DFT results

Si4C3Ge in P-43m (at 1.5 GPa) was studied in DFT-PBEsol, where its average volume per atom equals 12 Å3/atom.
CsCl-type TiRu was studied in MS0, where its formation energy equals -0.9 eV/atom. In experiments on it, the formation enthalpy is -154 kJ/mol (calorimetry).
Within GAM, NiPtAl2 in P4/mmm (+0.8% uniaxial strain along [001]) (remark: without LO-TO splitting) is found to have a top zone-centre optical mode of 351 cm^-1.
IrRh3 in P4/mmm, No. 123 was studied in PET-OMat-S (machine-learned potential), where its formation energy equals 0.0 eV/atom.
Within DFT (LDA), RuIr in P4/nmm is found to have a DOS near E_F (about ±0.2 eV) of 0.856 states/eV per atom and a mean carrier speed at the Fermi energy of 6.619 10⁵ m/s.
Within DFT-PBEsol, zinc titanium nitride in I-42d, No. 122 (remark: doubtful: two programs disagree under PBEsol) is found to have a 300 K lattice thermal conductivity (LTC) transverse to the c axis of 24.93 W/mK.
In2TeS in Pmn21 was studied in PET-OMAD-S (machine-learned potential), where its formation energy equals -0.4 eV/atom.
Within rVV10, TiZrSnSe6 in R3, No. 146 is found to have a C44 of 8.34 GPa and a Poisson's ratio ν_H in the Hill approximation of 0.318.
Ge5Si in P3m1, No. 156 (ε_[0001] = -0.8%, uniaxial) was studied in GFN1-xTB (tight binding), where its theoretical smallest direct gap equals 0.300 eV.
Within PET-MAD-S 1.6 (machine-learned potential), Hf4AlAsN2 in P-6m2, No. 187 is found to have a polycrystalline shear modulus in the Voigt-Reuss-Hill approximation of 114.7 GPa, a Young's modulus (Voigt–Reuss–Hill average) of 276.1 GPa, a C11 of 277.9 GPa, a C12 of 62.48 GPa, a C13 of 107.7 GPa and a C33 of 290.6 GPa.
Within DFT-HSE06, Co2HfGa in P4/mmm, No. 123 ((001) biaxial strain, ε = +1.5%) is found to have a lowest zone-center optical phonon frequency (negative if imaginary) of 104.8 cm^-1.
CaInAlGe2 in P3m1, No. 156 was studied in MACE-MPA-0 (machine-learned potential), where its incompressibility equals 48 GPa.